First-principles data

r2SCAN+rVV10 run on ScSbS3 (P21/m) finished: volume = 25.5 Å³ per atom
HSE06 hybrid DFT run on SrLaNb2O3N3 (No. 1) finished: volume = 13.3 Å³ per atom
r2SCAN meta-GGA run on TiMoN2 (No. 59) finished: volume = 9.7 Å³ per atom
DFT (PBEsol) run on Cs3KO (No. 194) finished: volume = 61.4 Å³ per atom
r2SCAN meta-GGA run on LiAl2PS2 (No. 119) finished: volume = 19.9 Å³ per atom
r2SCAN meta-GGA run on Hf2Be2C3 (No. 166) finished: volume = 10.2 Å³ per atom
r2SCAN meta-GGA run on VSi2 (Fddd) finished: volume = 12.5 Å³ per atom [experiment: VSi2 (P6422): volume 12.82 Å³/atom (diffraction)]
r2SCAN meta-GGA run on Dy6ReO12 (No. 14) finished: volume = 13.6 Å³ per atom